Calculated properties

Within HSEsol, KAu5S4 (potassium gold sulfide) [I4/m, no. 87] is found to have a volume of 27.1 Å³ per atom.

zircon-type cerium(IV) silicate (spin polarization neglected) was studied in DFT (PBE), where its formation energy equals -3.08 eV per atom. Experiment gives CeSiO4 (I41/amd) a formation enthalpy of -1972 kJ/mol, or -3.406 eV/atom (powder, 298 K, oxide melt solution calorimetry).